Calculated properties

BaSbO3 (space group No. 225) / r²SCANh / theoretical bandgap energy: 1.6 eV [experiment: smallest direct gap = 2.54 eV (breathing-distorted cubic perovskite, powder, 300 K, diffuse reflectance spectroscopy)]